First-principles data

Be3AlV2O8 in P21/m by r2SCAN+U => calculated least direct gap 1.31 eV
orthorhombic TaSnAlO6 in Pbcn, No. 60 by r2SCAN+rVV10 => calculated least direct gap 4.05 eV
orthorhombic CuBaN in Pnma, No. 62, NM calculation by r2SCAN => calculated least direct gap 0.14 eV
Cu2P2O7 in Cmcm by HSE06 => calculated least direct gap 4.16 eV
triclinic MoSnO5 in P-1, No. 2 by r2SCAN+rVV10 => calculated least direct gap 1.75 eV
orthorhombic Sn2GeO4 in Pbam, No. 55 by r2SCAN+rVV10 => calculated least direct gap 1.91 eV
triclinic CrGaGeS5 in P1, No. 1 by r2SCAN+rVV10 => calculated least direct gap 1.34 eV
monoclinic ferric titanate in C2/c, No. 15 by r2SCAN+U => calculated least direct gap 2.52 eV; vs experimental value: Fe2TiO5 (alloy, Cmcm): smallest direct gap = 2.16 eV (diffuse reflectance)
orthorhombic MnAlAs2O8 in P2_12_12, No. 18 by HSE06 => calculated least direct gap 3.41 eV, density 3.13 g/cm³, energy above competing phases 58 meV/atom
fluorite calcium fluoride by HSE06 => calculated least direct gap 9.72 eV; vs experimental value: smallest direct gap = 11.7 eV (fluorite, single crystal, Γ15-Γ1 interband transition, above exciton peak, reflection spectra)
Mg5P2Te2 in P-3m1 by r2SCAN+rVV10 => calculated least direct gap 0.52 eV
orthorhombic TiGeMoO6 in Cmmm, No. 65 by r2SCAN+U => calculated least direct gap 1.33 eV
tetragonal CdMg4S5 in I-4m2, No. 119 by HSE06 => calculated least direct gap 3.74 eV
CuCdO2 in P2/c by r2SCAN+U => calculated least direct gap 0.25 eV
orthorhombic zinc titanium nitride in Pmc2_1, No. 26 by HSE06 => calculated least direct gap 3.74 eV
rhombohedral SnHfF6 in R-3, No. 148 by r2SCAN => calculated least direct gap 4.97 eV